Simulation summary

Q: What does PBEsol give for RbCs3KF5 (space group Cm)?
A: The computed band gap is 5.5 eV.

Q: What does PBEsol give for As2BiGa4N (space group I-42m)?
A: The computed band gap is 0.0 eV.

Task: estimate the DD-RSH-CAM result for BeCd2O3 (space group Imm2) (-2.4% biaxial strain in the (001) plane).
Answer: computed band gap 2.9 eV

Task: estimate the r2SCANh result for Ag2I4Se (space group I4/m).
Answer: computed band gap 2.3 eV

Task: estimate the HSE06 result for AlAs2Ga3P2 (space group Fmm2) (+1.8% shear strain between [010] and [001]).
Answer: computed band gap 1.9 eV

Task: estimate the vdW-DF-C09 result for Co6GaSc3Ti2 (space group Immm).
Answer: computed band gap 0.0 eV

Q: What does HISS+SOC give for ordered In0.75Ga0.25Sb (space group Pmm2)?
A: The computed band gap is 0.3 eV.

Task: estimate the HSE06 result for BaCa2IrLa (space group P4/mmm).
Answer: computed band gap 0.0 eV

Measurements on N4Zr3 (cubic Th3P4 type, I-43d) find a band gap of 1.6 eV (direct; spectroscopy combined with theory, soft X-ray spectroscopy).
Task: estimate the LDA result for N4Zr3 (space group C2/m).
Answer: computed band gap 0.8 eV

Experimentally, BaAl2O4 (P63) has an optical gap of 6.5 eV (roughly, at 10 K, by ultraviolet excitation spectroscopy, on a powder).
Q: What does HISS give for BaAl2O4 (space group C2) (-3.6% uniaxial strain along [001])?
A: The computed band gap is 6.9 eV.

Q: What does PBEsol+DMFT give for Ta2VC2 (space group R-3m)?
A: The computed band gap is 0.0 eV.

Q: What does GW (G0W0@r2SCAN) give for Ti2PtNiGe2 (space group R3m)?
A: The computed band gap is 1.1 eV.

Task: estimate the PBEsol result for MgPbV (space group P4/nmm) (at 4 GPa).
Answer: computed band gap 0.0 eV

Q: What does HSE06 give for AlH6K2Li (space group Fm-3m) (at 1.5 GPa)?
A: The computed band gap is 3.7 eV.

Task: estimate the optPBE-vdW result for AlB3P2Sb2 (space group Cmm2).
Answer: computed band gap 0.0 eV

Q: What does PBEsol give for MoGe (space group P4/nmm)?
A: The computed band gap is 0.0 eV.

Task: estimate the HISS result for ErRbTe2 (space group R-3m) (remark: doubtful).
Answer: computed band gap 2.3 eV

Task: estimate the LDA result for Sr4HfPbO8 (space group P2/m) (+6.75% shear strain between [001] and [010]).
Answer: computed band gap 1.8 eV

Q: What does LDA give for K2Na2Te4Ti (space group C222) (+1% biaxial strain in the (100) plane)?
A: The computed band gap is 1.2 eV.

Q: What does HSE12s give for AlCaOY2 (space group P4/mmm)?
A: The computed band gap is 0.0 eV.

Task: estimate the PBEsol+DMFT result for IrNbTaTi (space group F-43m).
Answer: computed band gap 0.0 eV

Task: estimate the LDA result for PSiW2 (space group P4mm).
Answer: computed band gap 0.0 eV

Q: What does r2SCAN0 give for ordered CsI2.5Cl0.5 (space group R-3m)?
A: The computed band gap is 3.2 eV.

Task: estimate the B3LYP result for Ba3SrAsSe2I (space group Pm).
Answer: computed band gap 1.6 eV

Q: What does HSE06 give for ordered Ge0.75Si0.25 (space group P3m1)?
A: The computed band gap is 0.6 eV.

Q: What does r2SCAN0 give for Al2GaNP2 (space group Imm2) (at 3 GPa)?
A: The computed band gap is 2.3 eV.

Q: What does LDA (VWN) give for CdAgBi (space group P63mc) (on the lattice of SrAgBi)?
A: The computed band gap is 0.0 eV.

Task: estimate the CAM-B3LYP result for Ga2NP (space group P3m1).
Answer: computed band gap 2.5 eV

Q: What does HSE06 give for Au2Ti (space group I4/mmm)?
A: The computed band gap is 0.0 eV.

Measurements on In2S3 (β, I41/amd) find a band gap of 2.0 eV (direct).
Q: What does HSE12+SOC give for In2S3 (space group R-3)?
A: The computed band gap is 1.7 eV.

Q: What does HSE06 give for Bi4MgZn3Zr4 (space group I4mm)?
A: The computed band gap is 0.0 eV.

Task: estimate the HSE06 result for VW2 (space group I4/mmm) (+4.5% shear strain between [001] and [110]).
Answer: computed band gap 0.0 eV